Computed values

- ordered Hf2In0.5Ga0.5C [No. 187]: DFT-r2SCAN average volume per atom 16.9 Å³/atom
- C34H18O2 [No. 5]: r²SCAN+rVV10 average volume per atom 9.8 Å³/atom [observed: volume 10.39 Å³/atom (296 K, diffraction)]
- nickel telluride (Ni8Te) [No. 139]: DFT-r2SCAN average volume per atom 11.5 Å³/atom
- As4HfNi2Pd2TiZr [No. 6]: DFT-r2SCAN average volume per atom 16.6 Å³/atom
- As2CsMgPZn3 [No. 25]: DFT-r2SCAN average volume per atom 23.4 Å³/atom
- K2MoF5 [C2/c]: r²SCAN+U average volume per atom 17.6 Å³/atom
- Li2CaNpSe4 [P2/m]: DFT-r2SCAN average volume per atom 23.7 Å³/atom
- lead gallium bromide (PbGa2Br8) [No. 12]: r²SCAN+rVV10 average volume per atom 34.1 Å³/atom
- intermetallic Pt6CdSn [No. 123]: DFT-r2SCAN average volume per atom 16.1 Å³/atom
- sodium indium sulfide (NaIn3S5) [No. 55]: DFT-r2SCAN average volume per atom 21.5 Å³/atom
- C21H14O2Se [No. 1]: r²SCAN+rVV10 average volume per atom 10.2 Å³/atom [observed: volume 10.96 Å³/atom (293 K, diffraction)]
- sodium lead copper chloride (NaPbCu2Cl6) [No. 1]: r²SCAN+U+rVV10 average volume per atom 22.4 Å³/atom
- Ca3Cu2 [P4/mbm]: DFT-r2SCAN average volume per atom 26.2 Å³/atom
- Ni2P [Pnma]: DFT-r2SCAN average volume per atom 11.0 Å³/atom [observed: Ni2P (P-62m): volume 11.17 Å³/atom (diffraction)]
- B5Na3O10Sr [No. 2]: DFT-r2SCAN average volume per atom 11.7 Å³/atom [observed: volume 11.83 Å³/atom (293 K, diffraction)]
- calcium cobalt nickel germanide (CaCoNiGe2) [No. 119]: DFT-r2SCAN average volume per atom 16.4 Å³/atom